Simulation summary

Cd2SeTe (space group R3m) | PET-OMAD-S (machine-learned potential) | bulk modulus: 44 GPa
α-cristobalite silicon dioxide (space group P4₁2₁2, No. 92) | PBEsol | mean atomic volume: 15 Å3/atom; vs expt.: volume = 14.11 Å³/atom (10 K, diffraction)